Within DFT-HSE06, AgRu3Ti8 (P4/mmm) is found to have a bulk modulus of 157 GPa.
Within DFT-r2SCAN, Ca2FeRh3 (R-3m) (remark: not the ground state; doubtful: it includes the strain energy of another functional's geometry) is found to have a formation energy per atom of -0.35 eV/atom.
Ca2SnO4 (calcium orthostannate) (Pbam) (+3% biaxial strain in the (010) plane, other dimensions held) was studied in DFT-r2SCAN, where its calculated minimum direct band gap equals 3.109 eV. Measurements on unstrained Ca2SnO4 (Pbam) find a band gap of 5.05 eV.
AgLaSbF (P4/nmm) (-3% uniaxial strain along [001], other dimensions held) was studied in DFT-r2SCAN, where its energy relative to the unstrained structure equals 5.782 meV/atom and its uniaxial stress (+ tensile, − compressive) equals -2.736 GPa.
Within DFT-PBEsol, W5Ti4Al (P4/mmm) (remark: doubtful) is found to have a polycrystalline longitudinal sound velocity of 4.768 km s⁻¹, a v_t (polycrystal) of 2.113 km s⁻¹ and a Debye temperature derived from elastic moduli of 285.3 K.
Within DFT-r2SCAN, Ta3N5 (tantalum(V) nitride) (Cmcm) (+4.5% shear strain between [001] and [010]) is found to have an energy relative to the unstrained structure of 10.10 meV/atom and a shearing stress (τ) of 5.578 GPa.
Within rev-vdW-DF2, WMo3Te8 (Imm2) is found to have a mean atomic volume of 25.4 Å^3/atom.
Within HSE06+D3, Si8H19AlCl2N2 (P2_1) is found to have a mean atomic volume of 15.1 Å^3/atom.
C17Fe5PtO16 (P-1) was studied in rVV10, where its Hill shear modulus equals 4.68 GPa, its VRH-averaged elastic modulus E equals 12.41 GPa and its VRH Poisson's ratio equals 0.326.
Within DFT-PBEsol, MnPt7 (I4/mmm) (+0.75% uniaxial strain along [001]) is found to have a total magnetic moment per atom of 0.00 μB/atom.
NbSn (I4/mmm) was studied in rVV10, where its mean atomic volume equals 23.6 Å^3/atom.
Within DFT (LDA), AlAgGeS4 (P1) is found to have a m_e* of 1.58 mₑ.
delafossite AgAlO2 (R-3m) (-1.5% uniaxial strain along [11-20]) was studied in DFT-HSE06, where its calculated minimum direct band gap equals 4.129 eV, its median optical excitation energy equals 6.884 eV, its energy relative to the unstrained structure equals 2.441 meV/atom and its uniaxial stress (+ tensile, − compressive) equals -4.441 GPa.
In4NPAs2 (P3m1) (at 1 GPa) was studied in DFT-r2SCAN, where its length of lattice vector a equals 4.067 Å, its unit-cell edge length c equals 13.42 Å, its theoretical density equals 5.651 g/cm³, its mean nearest-neighbour (NN) spacing equals 2.429 Å, its d_min(P–first shell) equals 2.515 Å and its longest P bond length in the first coordination shell equals 2.542 Å.
Within HISS, Pt5ScP (P4/mmm) is found to have a mean density of states in a window of roughly ±0.2 eV centred on E_F of 0.120 states/eV per atom.
Within DFT (LDA), Sn2PbBaO6 (Amm2) (remark: doubtful: it includes the strain energy of another functional's geometry) is found to have a formation energy per atom of -2.13 eV/atom.
ULi2S3 (C2/m) was studied in DFT-HSE06, where its largest on-site spin moment equals 1.859 Bohr magnetons.
Mg4La4N4SO3 (Cm) (+4.5% biaxial strain in the (001) plane, other dimensions held) was studied in DFT-PBEsol (remark: doubtful: two programs disagree under PBEsol), where its energy relative to the unstrained structure equals 36.69 meV/atom.
C4H4Cl2 (P-1) (at 3 GPa) was studied in HSE06+D3 (remark: doubtful), where its hole effective mass (harmonic mean over directions) equals 2.992 mₑ.
TiZrGe2O8 (I-4) (-1.2% biaxial strain in the (001) plane) was studied in rigid-ion Morse (force field), where its energy relative to the unstrained structure equals 5.531 meV/atom and its average in-plane normal stress (+ tensile, − compressive) equals -6.943 GPa.
As2PTe3 (P-3m1) was studied in r²SCAN+rVV10, where its mean atomic volume equals 25.6 Å^3/atom.
Within SevenNet-l3i5 (machine-learned potential), Ti3Ag3Pt2 (R-3m) is found to have a formation energy per atom of -0.23 eV/atom.
Within PET-OMat-S (machine-learned potential), MnFe2 (Cmcm) is found to have a bulk modulus of 132 GPa.
HfMnIrGe (F-43m) was studied in vdW-DF3-opt1, where its bulk modulus equals 217 GPa.
Hf2Se3 (C2/m) was studied in DFT (LDA), where its mean atomic volume equals 21.0 Å^3/atom.
Within PET-OMAD-S (machine-learned potential), Y2Zn2Cd (P4/mbm) (on the lattice of Y2Zn2In) is found to have a bulk modulus of 63 GPa.
Within DFT-PBEsol, tetragonal BaTiO3 (P4mm) is found to have a mean atomic volume of 12.7 Å^3/atom. In experiments on BaTiO3 (P4mm), the volume is 12.86 Å³/atom (diffraction).
TiSrN2O8 (C2/c) was studied in DFT-r2SCAN, where its theoretical density equals 3.503 g/cm³, its mean nearest-neighbour (NN) spacing equals 1.505 Å, its length of lattice vector a equals 16.27 Å, its unit-cell edge length b equals 4.826 Å, its unit-cell edge length c equals 7.771 Å and its lattice parameter β (conventional cell) equals 115.1 degrees.
Within DFT-PBEsol, Sc4PSe3 (I4/mmm) is found to have a mean atomic volume of 19.3 Å^3/atom.
rock-salt rubidium chloride (Fm-3m) was studied in DFT-PBEsol, where its VRH Poisson's ratio equals 0.284, its polycrystalline longitudinal sound velocity equals 3.125 km s⁻¹, its v_t (polycrystal) equals 1.716 km s⁻¹ and its Debye temperature derived from elastic moduli equals 174.1 K. Measurements on it find a Poisson's ratio of 0.29 (cubic, 293 K, polycrystal average from single-crystal data), a longitudinal speed of sound of 3.093 km/s (NaCl structure, polycrystal, derived from elastic constants and density, VRH average), a transverse speed of sound of 1.658 km/s (rock salt, 298 K, Hill average of single-crystal elastic constants, ultrasonic pulse) and a Debye temperature of 168.9 K (from elastic constants, ultrasonic elastic constants at low temperature).
LaLu5IrSe2 (Amm2) was studied in DFT-HSE06, where its calculated energy gap equals 0.00 eV.
Within DFT-r2SCAN, TiFeAs (P-62m) is found to have a VRH Poisson's ratio of 0.282, a polycrystalline longitudinal sound velocity of 6.733 km s⁻¹, a v_t (polycrystal) of 3.710 km s⁻¹ and a Debye temperature derived from elastic moduli of 519.7 K.